First-principles data

- ZrS (P63/mmc, no. 194): DFT (PBEsol) average DOS within approximately ±0.2 eV of the Fermi level 0.391 states/eV per atom, ⟨vF⟩ 3.831 10⁵ m/s
- bromargyrite (AgBr): HSE06 hybrid DFT calculated E_gap 2.0 eV; vs observed: band gap 2.7 eV (indirect)
- Sr2Cl2BrI (R3m, no. 160), +2.4% biaxial strain in the (0001) plane: DFT (PBEsol) electron band mass 0.34 m_e
- ordered Hf0.75Zr0.25O2 (P-4m2, no. 115): PBE0@PBE calculated min. direct gap 7.052 eV
- PbSb4Te7 (P-3m1, no. 164): PBE+D3(BJ) crystallographic density Dx 6.901 g/cm^3, nearest-neighbor distance averaged over all atoms 3.063 angstrom, unit-cell edge length a 4.320 angstrom, lattice constant c 23.64 angstrom, mean distance d_avg of the 6 nearest atoms from the Sb site 3.084 angstrom; vs observed: a = 4.306, c = 24.017 Å (trigonal)
- Sr2ZrNbO6 (I4/m, no. 87): r2SCAN meta-GGA crystallographic density Dx 5.582 g/cm^3, nearest-neighbor distance averaged over all atoms 2.155 angstrom, unit-cell edge length a 5.732 angstrom, lattice constant c 8.245 angstrom, d_min(Nb–any atom) 2.021 angstrom
- Se (P3121, no. 152), -0.8% biaxial strain in the (0001) plane: HSE06@PBE calculated E_gap 0.9 eV; vs observed: unstrained Se (hexagonal selenium, P3121): band gap 1.8 eV (quoted experimental value)
- Mo3ReS8 (Imm2), +1.2% uniaxial strain along [100]: PBE+D3(BJ) longest Mo bond length in the first coordination shell 2.431 angstrom, mean transverse strain ε_trans -0.277 %
- V4InC3 (P63/mmc): DFT (PBE) unit-cell edge length a 2.970 angstrom, lattice constant c 23.44 angstrom, crystallographic density Dx 6.578 g/cm^3, nearest-neighbor distance averaged over all atoms 2.158 angstrom
- HfSi3CGe3 (Pmm2): DFT (PBEsol) atomic volume 19 A^3/atom
- ordered Ge0.5Si2.5N4 (I-4, no. 82), +2% biaxial strain in the (110) plane, other dimensions held: GFN1-xTB (tight binding) electron band mass 0.84 m_e
- Ga6AlSb2As5 (Cm, no. 8): GFN1-xTB (tight binding) frequency of the lowest Γ-point optical mode (negative values denote imaginary frequencies) 27.10 cm^-1
- PdPtNi2 (P2/m), on the lattice of CoPtNi2: LDA (VWN) net magnetic moment μ 0.5 μB per atom
- Ga2AlP3 (I-4m2, no. 119): GFN1-xTB (tight binding) atomic volume 22 A^3/atom
- BiSbTe3, sheet, +1.5% biaxial strain in its plane: DFT (PBEsol) E_vac − E_VBM 5.2 eV
- Na2AgBi3S6 (C2/m, no. 12), -1% biaxial strain in the (001) plane: PET-MAD-S 1.6 (machine-learned potential) atomic volume 23 A^3/atom
- ordered Ga0.5Al0.5 (Pm-3m, no. 221): DFT-LDA (remark: doubtful: it includes the strain energy of another functional's geometry) E_f 0.1 eV/atom
- PNbS4 (I-4, no. 82), -1% biaxial strain in the (001) plane: DFT (PBEsol) frequency of the lowest Γ-point optical mode (negative values denote imaginary frequencies) 99.38 cm^-1
- cubic CdO2 (Pa-3, no. 205): DFT (PBEsol) static dielectric constant 10
- ordered Ge0.7Sn0.3 (Imm2, no. 44): DFT (PBEsol) atomic volume 26 A^3/atom
- BaSrF2Cl2 (Imma, no. 74), +1.5% uniaxial strain along [001]: DFT (PBE) atomic volume 23 A^3/atom
- Zr2Ta5C7 (C2/m, no. 12), +1.6% uniaxial strain along [001]: DFT (PBEsol) atomic volume 11 A^3/atom
- AgAl3 (P4/mmm, no. 123), -3% biaxial strain in the (001) plane: DFT (PBE) (remark: without LO-TO splitting) top zone-centre optical mode 308 cm^-1
- BaSrZr2O6 (P4/mmm): rigid-ion Morse (force field) B0 181 GPa